Task: estimate the r2SCAN result for La<sub>3</sub>Nb<sub>2</sub>N<sub>6</sub> (space group I4/mmm, No. 139).
Answer: bulk modulus 165 GPa

Q: What does r2SCAN give for CuCd<sub>2</sub>GaSe<sub>4</sub> (space group I-42m, No. 121)?
A: The bulk modulus is 59 GPa.

Task: estimate the r2SCAN result for Ti<sub>7</sub>Ni<sub>3</sub> (space group P4/mmm, No. 123).
Answer: bulk modulus 145 GPa

Q: What does r2SCAN give for CaCu<sub>2</sub>Se<sub>2</sub> (space group P-3m1, No. 164)?
A: The bulk modulus is 70 GPa.

Task: estimate the r2SCAN result for GdFe<sub>4</sub>B (space group P6/mmm, No. 191).
Answer: bulk modulus 147 GPa

Q: What does r2SCAN give for alpha-Zn2V2O7 (space group C2/c)?
A: The bulk modulus is 62 GPa.
Measurements on it find a bulk modulus of 58 GPa (powder, synchrotron XRD under pressure).

Task: estimate the r2SCAN result for Ag<sub>2</sub>CdSiTe<sub>3</sub>Se (space group Cm, No. 8).
Answer: bulk modulus 45 GPa

Task: estimate the r2SCAN result for NaAlMo<sub>2</sub>O<sub>8</sub> (space group C2/c, No. 15).
Answer: bulk modulus 45 GPa

Q: What does r2SCAN give for Nb<sub>2</sub>Mn<sub>9</sub>Ge<sub>8</sub> (space group Pnma, No. 62)?
A: The bulk modulus is 104 GPa.

Q: What does r2SCAN give for Fe3Ni (space group Cmmm)?
A: The bulk modulus is 182 GPa.

Q: What does r2SCAN give for ScRh<sub>3</sub>Al<sub>2</sub> (space group P-3m1, No. 164)?
A: The bulk modulus is 189 GPa.

Q: What does r2SCAN+rVV10 give for Cs2AgNbTe4 (space group Fddd)?
A: The bulk modulus is 16 GPa.

Task: estimate the r2SCAN+rVV10 result for Cu<sub>3</sub>GeTe<sub>4</sub> (space group I-42m, No. 121).
Answer: bulk modulus 61 GPa

Task: estimate the r2SCAN+rVV10 result for Sb<sub>8</sub>Se<sub>3</sub> (space group R-3m, No. 166).
Answer: bulk modulus 38 GPa

Q: What does r2SCAN+rVV10 give for LiC<sub>3</sub>H<sub>2</sub>N<sub>7</sub>·H<sub>2</sub>O (space group P-1, No. 2)?
A: The bulk modulus is 33 GPa.

Q: What does r2SCAN+rVV10 give for K<sub>4</sub>P<sub>2</sub>O<sub>6</sub>·4H<sub>2</sub>O (space group Cc, No. 9)?
A: The bulk modulus is 37 GPa.

Task: estimate the r2SCAN+rVV10 result for 1T-PtS<sub>2</sub>.
Answer: bulk modulus 50 GPa

Q: What does r2SCAN give for GeSeS (space group I212121)?
A: The bulk modulus is 22 GPa.

Q: What does r2SCAN give for LiCa<sub>2</sub>Si<sub>2</sub> (space group P4/mbm, No. 127)?
A: The bulk modulus is 43 GPa.

Q: What does r2SCAN+U give for SrBiFeTiO<sub>6</sub> (space group R3, No. 146)?
A: The bulk modulus is 122 GPa.

Task: estimate the r2SCAN result for YNiO<sub>3</sub> (space group Pnma, No. 62).
Answer: bulk modulus 198 GPa

Task: estimate the r2SCAN result for CuVO<sub>3</sub> (space group Im-3, No. 204).
Answer: bulk modulus 242 GPa

Q: What does r2SCAN give for BaSbO<sub>2</sub>Cl (space group Cmcm, No. 63)?
A: The bulk modulus is 48 GPa.

Q: What does r2SCAN give for Mg<sub>2</sub>Pt<sub>3</sub>O<sub>8</sub> (space group P6<sub>3</sub>mc, No. 186)?
A: The bulk modulus is 145 GPa.

Q: What does r2SCAN give for Co<sub>2</sub>B (space group I4/mcm, No. 140)?
A: The bulk modulus is 281 GPa.

Q: What does r2SCAN give for TaNb<sub>2</sub>B<sub>6</sub> (space group P6/mmm, No. 191)?
A: The bulk modulus is 303 GPa.

Task: estimate the r2SCAN result for ZrRhAs (space group F-43m, No. 216).
Answer: bulk modulus 160 GPa

Q: What does r2SCAN give for TlSc4S3 (space group P63/mmc)?
A: The bulk modulus is 92 GPa.

Q: What does r2SCAN+rVV10 give for BaIn<sub>2</sub>P<sub>2</sub> (space group P6<sub>3</sub>/mmc, No. 194)?
A: The bulk modulus is 55 GPa.

Q: What does r2SCAN+rVV10 give for Li2CaO2 (space group P-3m1)?
A: The bulk modulus is 101 GPa.

Task: estimate the r2SCAN+U result for SrMn<sub>7</sub>O<sub>12</sub> (space group Im-3, No. 204).
Answer: bulk modulus 197 GPa

Task: estimate the r2SCAN result for beta-DyAl<sub>3</sub>.
Answer: bulk modulus 82 GPa